{"compound": "orthorhombic Co2Pt3Mo3", "space_group": "Pmm2", "method": "DFT-r2SCAN", "magnetic moment [Bohr magnetons per atom]": 0.44}
{"compound": "β-dimolybdenum nitride", "system": "ε = +2.4% along [110], all other strain components zero", "method": "DFT-PBEsol", "calculated band gap E_g [eV]": 0.00, "experiment": "unstrained Mo2N (phase not stated): band gap = 0 eV (a metal, no gap)"}
{"compound": "monoclinic Ag3P11", "space_group": "Cm", "system": "under biaxial strain of -1.5% in the (001) plane", "method": "PET-OMat-S (machine-learned potential)", "energy relative to the unstrained structure [meV/atom]": 2.833, "mean in-plane stress (negative in compression) [GPa]": -1.458}
{"compound": "Mg4AgAl3", "space_group": "P4/mmm", "method": "DFT-HSE06", "K_0 [GPa]": 58}
{"compound": "cubic LiNi4Hf", "space_group": "F-43m", "method": "DFT-HSE06", "D(E) averaged from about 0.2 eV below to about 0.2 eV above E_F [states/eV per atom]": 0.433, "polycrystalline shear modulus in the Voigt-Reuss-Hill approximation [GPa]": 76.77, "E_Hill [GPa]": 198.8, "elastic modulus C11 [GPa]": 242.9, "elastic modulus C12 [GPa]": 120.3, "elastic modulus C44 [GPa]": 89.24}
{"compound": "cubic barium zirconate", "method": "DFT-r2SCAN", "formation energy [eV/atom]": -3.65, "experiment": "formation enthalpy = -1779.5 kJ/mol (298 K)"}
{"compound": "rhombohedral Rh3Ti2Y2", "space_group": "R-3m", "system": "using the Y2Hf2Rh3 cell parameters", "method": "DFT-PBEsol", "D(E) averaged from about 0.2 eV below to about 0.2 eV above E_F [states/eV per atom]": 0.754}
{"compound": "monoclinic V4S2Te3Se3", "space_group": "Pm", "method": "HISS", "largest local magnetic moment (spin contribution) [μ_B]": 1.860}
{"compound": "C12H8AgN5O3", "space_group": "C2", "method": "MACE-MPA-0 (machine-learned potential)", "remark": "doubtful: it includes the strain energy of another functional's geometry", "formation energy [eV/atom]": -0.07}
{"compound": "cubic MoSrS3", "space_group": "Pm-3m", "method": "AM05", "D(E) averaged from about 0.2 eV below to about 0.2 eV above E_F [states/eV per atom]": 0.506}
{"compound": "In2Ga2PSb3", "space_group": "P3m1", "method": "DFT-PBEsol", "polycrystalline shear modulus in the Voigt-Reuss-Hill approximation [GPa]": 23.41, "E_Hill [GPa]": 60.58, "elastic modulus C11 [GPa]": 78.34, "elastic modulus C12 [GPa]": 35.55, "elastic modulus C13 [GPa]": 27.06, "elastic modulus C33 [GPa]": 106.1}
{"compound": "trigonal In2AuNi2", "space_group": "P3m1", "system": "16 GPa", "method": "MVS", "D(E) averaged from about 0.2 eV below to about 0.2 eV above E_F [states/eV per atom]": 0.466}
{"compound": "trigonal Cu2PdTe6", "space_group": "P-31m", "system": "under biaxial strain of +1.5% in the (0001) plane", "method": "DFT-HSE06", "calculated band gap E_g [eV]": 0.00}
{"compound": "monoclinic NiCo4Rh3", "space_group": "Pm", "system": "shear strain of +6.75% between the [100] and [010] directions", "method": "BEEF-vdW", "D(E) averaged from about 0.2 eV below to about 0.2 eV above E_F [states/eV per atom]": 1.318, "degree of spin polarisation around E_F [%]": -27.48, "largest local magnetic moment (spin contribution) [μ_B]": 1.835}
{"compound": "NaAlSe2", "space_group": "I-42d", "method": "mBEEF", "remark": "doubtful: it relaxed to a cell whose proportions differ from the given one's by over 8%", "formation energy [eV/atom]": -1.21}
{"compound": "tetragonal ZnFeHf2", "space_group": "P4/mmm", "method": "PET-OMat-S (machine-learned potential)", "lowest zone-centre optic mode frequency (negative when imaginary) [1/cm]": 80.37}
{"compound": "bcc strontium", "system": "under biaxial strain of +0.75% in the (111) plane", "method": "PET-OMAD-S (machine-learned potential)", "V/N [Å³ per atom]": 51.8, "experiment": "unstrained Sr (Fm-3m): volume = 56.32 Å³/atom (diffraction)"}
{"compound": "trigonal MnCa2S3", "space_group": "P-3m1", "system": "using the Ca2MgS3 cell parameters", "method": "MACE-MPA-0 (machine-learned potential)", "elastic modulus C44 [GPa]": 37.55, "ν_VRH": 0.267, "longitudinal wave velocity of the polycrystalline aggregate [km/s]": 6.123, "aggregate shear-wave velocity V_S [km/s]": 3.454, "θ_D from elastic constants [K]": 411.7}
{"compound": "LiMnBi", "space_group": "P4/nmm", "method": "DFT-r2SCAN", "remark": "not the ground state; without LO-TO splitting", "ω_max(Γ) [1/cm]": 285}
{"compound": "rhombohedral TiIn2RbCl6", "space_group": "R3", "system": "under biaxial strain of -1.5% in the (0001) plane", "method": "DFT-PBEsol", "D(E) averaged from about 0.2 eV below to about 0.2 eV above E_F [states/eV per atom]": 0.655, "degree of spin polarisation around E_F [%]": 100, "largest local magnetic moment (spin contribution) [μ_B]": 0.874, "energy relative to the unstrained structure [meV/atom]": 0.933, "mean in-plane stress (negative in compression) [GPa]": -0.336}
{"compound": "beta-SnSe", "space_group": "Cmcm", "system": "+3% biaxial strain in the (001) plane, other dimensions held", "method": "DFT-r2SCAN", "harmonic average of the effective mass of holes over crystal directions [m_0]": 0.124, "experiment": "unstrained SnSe (orthorhombic, Pnma): hole mass = 0.15 m_e (density-of-states)"}
{"compound": "trigonal Zr6CO2", "space_group": "P-31m", "system": "using the Ti6CO2 cell parameters", "method": "DFT-r2SCAN", "D(E) averaged from about 0.2 eV below to about 0.2 eV above E_F [states/eV per atom]": 0.764}
{"compound": "orthorhombic Cd3BeSe2Te2", "space_group": "Pmm2", "method": "SevenNet-l3i5 (machine-learned potential)", "K_0 [GPa]": 42}
{"compound": "double perovskite AgCs2AsCl6", "method": "vdW-DF-cx", "calculated E_g (direct) [eV]": 2.251}
{"compound": "tetragonal manganese(II) nitride", "space_group": "I4/mmm", "system": "+2% biaxial strain parallel to (001), zero out-of-plane strain", "method": "DFT-r2SCAN", "remark": "not the ground state; doubtful: a control may not isolate what it is meant to, or may not be quite as described", "magnetic moment [Bohr magnetons per atom]": 1.86}
{"compound": "tetragonal Ni5AuPt4", "space_group": "P4/mmm", "method": "PET-OMat-S (machine-learned potential)", "V/N [Å³ per atom]": 13.5}
{"compound": "monoclinic Al3Y2LaO9", "space_group": "Cm", "method": "evGW@r2SCAN", "calculated band gap E_g [eV]": 4.79}
{"compound": "rhombohedral AlTi3Mn2S8", "space_group": "R-3m", "method": "DFT-PBEsol", "V/N [Å³ per atom]": 18.0}
{"compound": "cubic PtHf3", "space_group": "Pm-3n", "method": "MACE-MPA-0 (machine-learned potential)", "lowest zone-centre optic mode frequency (negative when imaginary) [1/cm]": 16.13}
{"compound": "tetragonal Pd5Co3", "space_group": "P4/mmm", "system": "under biaxial strain of +1.5% in the (001) plane", "method": "DFT-PBEsol", "V/N [Å³ per atom]": 13.3}
{"compound": "orthorhombic Ru5Fe2Si", "space_group": "Pbam", "method": "DFT-r2SCAN", "remark": "not the ground state", "magnetic moment [Bohr magnetons per atom]": 0.71}
{"compound": "tetragonal HfCu2AgSe4", "space_group": "I-42m", "method": "DFT-r2SCAN", "V/N [Å³ per atom]": 23.9}